Crystal & Space group & Case & expt. & Method & Remark & Atomic volume [Å³ per atom] \\
\hline
B5 P3 Sb2 & R3m & - & - & PET-OMat-S (machine-learned potential) & - & 14.3 \\
TiO2(B) & C2/m & - & TiO2 (P42/mnm): volume = 10.41 Å³/atom (diffraction) & DFT (PBEsol) & - & 11.9 \\
Ag2 P1 Se1 & R$\bar{3}$m & - & - & PET-OMAD-S (machine-learned potential) & doubtful: it relaxed to a cell whose proportions differ from the given one's by over 8% & 18.3 \\
Mo & P63/mmc & - & Mo (Im-3m): volume = 15.58 Å³/atom (diffraction) & DFT (PBEsol) & - & 15.6 \\
ordered Hf$_{0.5}$Ti$_{0.5}$WO$_4$ & Pmmm & under biaxial strain of -1.6% in the (010) plane & - & DFT (PBE) & - & 11.4 \\
orthorhombic PtSi & - & - & volume = 14.79 Å³/atom (diffraction) & DFT (PBEsol) & - & 14.9 \\
Ga$_6$Se$_7$ (gallium selenide) & P2$_1$/m & - & - & DFT-LDA & - & 20.7 \\
intermetallic Co$_5$Cu & P$\bar{3}$m1 & under biaxial strain of +0.8% in the (0001) plane & - & MEAM (force field) & - & 11.3 \\
GeTi3C3Sn & Pmmm & - & - & r2SCAN meta-GGA & - & 12.8 \\
ordered As$_2$S$_2$Te$_{0.5}$Se$_{0.5}$ & Imm2 & +3% [100] uniaxial strain & - & rev-vdW-DF2 & - & 27.7 \\
MgCo3O4 & P3m1 & - & - & DFT (PBEsol) & - & 11.2 \\
ordered In$_{0.25}$Ga$_{0.5}$Al$_{0.25}$Te & P3m1 & - & - & PET-OMat-S+D3(BJ) (machine-learned potential) & - & 31.2 \\
CsLaHf$_2$Se$_6$ (cesium lanthanum hafnium selenide) & P$\bar{6}$m2 & - & - & PET-OMat-S (machine-learned potential) & - & 28.0 \\
InAlO$_3$ (indium aluminum oxide) & R3c & - & - & MACE-MPA-0 (machine-learned potential) & - & 10.6 \\
4H-SiC & - & - & SiC (R3m): volume = 10.33 Å³/atom (diffraction) & MACE-MPA-0 (machine-learned potential) & - & 10.6 \\
ordered CdS$_{0.5}$Te$_{0.5}$ & R3m & - & - & Stillinger-Weber (force field) & - & 29.1 \\